With GW (G0W0 from r2SCAN), we obtain for cubic Li3BiO4 in I-43m a calculated smallest valence-to-conduction band gap at the same k-point of 3.402 eV and a median photon energy of the optical transitions of 9.591 eV.
Calculations on gamma-Ba4Ta2O9 in P63/m with rev-vdW-DF2 yield a calculated smallest valence-to-conduction band gap at the same k-point of 4.079 eV.
With DFT (LDA), we obtain for rhombohedral Pb2GeBr6 in R-3m a calculated smallest valence-to-conduction band gap at the same k-point of 1.904 eV.
Calculations on tetragonal Ba2ZrS2Te2 in I4/mmm (-3% uniaxial strain along [001]) with PBE0-1/3 yield a calculated smallest valence-to-conduction band gap at the same k-point of 1.653 eV.
With hybrid DFT (HSE06), we obtain for rhombohedral Mg2Zn5S7 in R3m a calculated smallest valence-to-conduction band gap at the same k-point of 3.443 eV and a direction-averaged hole mass mh (harmonic mean) of 0.599 m0.
With PBEsol+D3, we obtain for monoclinic Na2LiCa6N3Te3 in C2/m (on the lattice of Na2LiCa6N3Se3) (remark: doubtful: the gap is so narrow that the bands may be crossed or inverted) a calculated smallest valence-to-conduction band gap at the same k-point of 0.110 eV.
With hybrid DFT (HSE06), we obtain for Sr2ScNbO6 in Fm-3m a calculated smallest valence-to-conduction band gap at the same k-point of 4.330 eV.
Calculations on CaZrNb2O8 in I-4m2 with BLYP yield a calculated smallest valence-to-conduction band gap at the same k-point of 3.287 eV.
Calculations on tetragonal AgPbOBr in P4/nmm with hybrid DFT (HSE06) yield a calculated smallest valence-to-conduction band gap at the same k-point of 1.187 eV.
Calculations on 4BS (Pb5SO8) (+2% biaxial strain in the (001) plane, other dimensions held) with hybrid DFT (HSE06) yield a calculated smallest valence-to-conduction band gap at the same k-point of 3.429 eV.
Calculations on hexagonal WS2 in P-6m2 (at 1.5 GPa) with HSEsol yield a calculated smallest valence-to-conduction band gap at the same k-point of 2.448 eV and a direction-averaged hole mass mh (harmonic mean) of 0.754 m0. Experiment gives WS2 (P63/mmc) at ambient pressure a smallest direct gap of 2.0 eV (300 K, A exciton transition energy, exciton binding not added). Experiment gives WS2 (single layer, P63/mmc) a hole mass of 0.4 m_e (monolayer, film, 110 K, ARPES).
With hybrid DFT (HSE06), we obtain for zinc-blende ZnSe in F-43m (started as zinc blende) a calculated smallest valence-to-conduction band gap at the same k-point of 2.471 eV. Experimentally, it has a band gap of 2.7 eV (bulk).